Simulation summary

r2SCAN+D3(BJ) run on Ti₂SnZrTe₈ (C2/m, no. 12) finished: volume per atom = 29.8 Å³/atom
DFT-PBEsol run on Ga₂In₂AsSb₃ (Pmm2, no. 25) finished: lowest zone-center optical phonon frequency (negative if imaginary) = 37.20 1/cm
DFT-PBEsol run on NaNO₂ (Imm2, no. 44), at 10 GPa finished: lowest zone-center optical phonon frequency (negative if imaginary) = 190.2 1/cm
PBEsol+D3(BJ) run on Rb₄ClBr₃ (Pm3̄m, no. 221), +1.2% uniaxial deformation along [110] finished: computed direct band gap = 4.612 eV
WC run on NbTaZrHfGe₂ (C2/c, no. 15) finished: D(E) averaged from about 0.4 eV below to about 0.4 eV above EF = 0.512 states/eV per atom
DFT-r2SCAN run on Ga₂InAsSb₂ (P3m1, no. 156) finished: formation energy per atom = -0.23 eV/atom
DFT-HSE06 run on Al₆TaTi (C2/m, no. 12) finished: computed Eg = 0.00 eV
DFT-HSE06 run on WCl₃ (R3̄c, no. 167) (remark: doubtful: a missing or small moment may come from starting with too little spin, or none; without LO-TO splitting) finished: highest-frequency Γ mode without LO–TO splitting = 374 1/cm
DFT-HSE06 run on SnInAg (I4mm, no. 107) (remark: without LO-TO splitting) finished: highest-frequency Γ mode without LO–TO splitting = 106 1/cm
DFT-HSE06 run on SnS₂ (Fd3̄m, no. 227), uniaxial [001] strain of -3.6%, laterally clamped finished: computed Eg = 1.94 eV; vs experiment: unstrained SnS2 (2H, P-3m1): band gap = 2.2 eV (indirect)
DFT-HSE06 run on Na2Hf2O5 (C2/m), +1.5% uniaxial strain along [100] finished: computed Eg = 5.05 eV
DFT-r2SCAN run on Pt₂TiZrCa (I4̄m2, no. 119) finished: ρ = 8.735 g/cm³, mean distance to the closest neighbouring atom = 2.789 angstrom, cell parameter a = 4.511 angstrom, lattice parameter c = 10.64 angstrom, average Zr-site bond length (4 nearest neighbors) = 2.629 angstrom
PET-MAD-S 1.6 (machine-learned potential) run on SnSi₃ (P4̄m2, no. 115), at 0.5 GPa finished: volume per atom = 23.3 Å³/atom
HISS run on fergusonite NbLaO₄ (C2/c, no. 15) finished: computed Eg = 5.93 eV; vs experiment: band gap = 4.35 eV (monoclinic fergusonite, powder, UV-vis diffuse reflectance)
AM05 run on InZnLaCa (F4̄3m, no. 216) finished: D(E) averaged from about 0.2 eV below to about 0.2 eV above EF = 0.537 states/eV per atom, avg. Fermi velocity vF = 4.293 10⁵ m/s
optB88-vdW run on Be₂Ge₂P₃Sb (C2, no. 5) finished: electron effective mass = 0.34 m_e
DFT-PBEsol run on SrBa₂B₂O₆ (C2/m, no. 12) finished: formation energy per atom = -2.89 eV/atom
rev-vdW-DF2 run on GaAlTeS (P3m1), -2.4% biaxial strain in the (0001) plane, other dimensions held (remark: doubtful: two programs disagree under rev-vdW-DF2) finished: computed Eg = 0.56 eV
DFT-r2SCAN run on Ga3AlSeTeS4 (Cm) finished: ρ = 3.942 g/cm³, mean distance to the closest neighbouring atom = 2.342 angstrom, cell parameter a = 13.00 angstrom, b-axis length = 3.744 angstrom, lattice parameter c = 10.88 angstrom, lattice parameter β (conventional cell) = 114.6 °
DFT-PBEsol run on ZrKCsF₆ (P312, no. 149), -1.5% equibiaxial strain in (101̄0) finished: volume per atom = 22.6 Å³/atom
r2SCAN+rVV10 run on perovskite MgGeO₃ (Pnma, no. 62) finished: electron effective mass = 0.40 m_e
HISS run on orthorhombic SnTi₃ finished: D(E) averaged from about 0.4 eV below to about 0.4 eV above EF = 0.619 states/eV per atom
HISS run on Ag₂BaSiSe₄ (I4̄2m, no. 121), +1% equibiaxial strain in (001) finished: volume per atom = 26.5 Å³/atom
PET-MAD-S 1.6 (machine-learned potential) run on In₂CdSe₂Te₂ (C2, no. 5) finished: volume per atom = 32.8 Å³/atom
DFT-PBEsol run on PdTa (P4/mmm, no. 123) finished: C13 = 163.8 GPa, C33 = 371.6 GPa, C44 = 129.0 GPa, VRH Poisson's ratio = 0.334, vL (polycrystal) = 4.778 km s⁻¹, S-wave velocity of the polycrystalline material = 2.385 km s⁻¹
DFT-HSE06 run on Ti2HfC (P63/mmc) finished: lowest zone-center optical phonon frequency (negative if imaginary) = 37.83 1/cm
HSE12s run on NiTaAs (P6₃/mmc, no. 194) finished: D(E) averaged from about 0.2 eV below to about 0.2 eV above EF = 0.254 states/eV per atom
optB86b-vdW run on InAu₂Pd (I4̄m2, no. 119) finished: computed Eg = 0.00 eV
MACE-MPA-0 (machine-learned potential) run on Bi₃Cu₄Ag₄Sb (P4̄3m, no. 215) finished: shear modulus (VRH average) = 16.98 GPa, E_VRH = 46.63 GPa, highest phonon frequency at q = 0 for the cell used in the calculation = 145.8 1/cm, alloy formation enthalpy from the F4̄3m parent compounds AgCuSb and AgCuBi = -0.672 meV atom⁻¹, VRH Poisson's ratio = 0.373, vL (polycrystal) = 3.005 km s⁻¹
PET-OMat-S (machine-learned potential) run on WTaTi₂C₄ (P2/m, no. 10) finished: volume per atom = 10.5 Å³/atom
DFT-r2SCAN run on Ti₂CaSrO₆ (Pmc2₁, no. 26) finished: total (electronic + ionic) dielectric constant = 217.9; vs experiment: Sr0.5Ca0.5TiO3 (alloy): static permittivity = 236 (ceramic, at 1.2 GHz)
DFT-HSE06 run on Ga₂S₂Te (Cc, no. 9), +3% uniaxial deformation along [100] finished: maximum first-shell S–neighbour separation r_max = 2.380 angstrom, average strain perpendicular to the loading direction = -0.478 %